Computed values

With LAK, we obtain for zinc-blende AlAs (space group F-43m) (+1.5% uniaxial strain along [001]) a calculated smallest direct gap of 2.776 eV. Experimentally, unstrained AlAs (zincblende, F-43m) has a smallest direct gap of 3.14 eV (300 K, transmission). Calculations on rock-salt CaSe (space group Fm-3m) (at 6 GPa) with PBE0@PBE yield a calculated smallest direct gap of 4.632 eV. Experiment gives CaSe (Fm-3m) at ambient pressure a smallest direct gap of 4.9 eV (at an unstated temperature).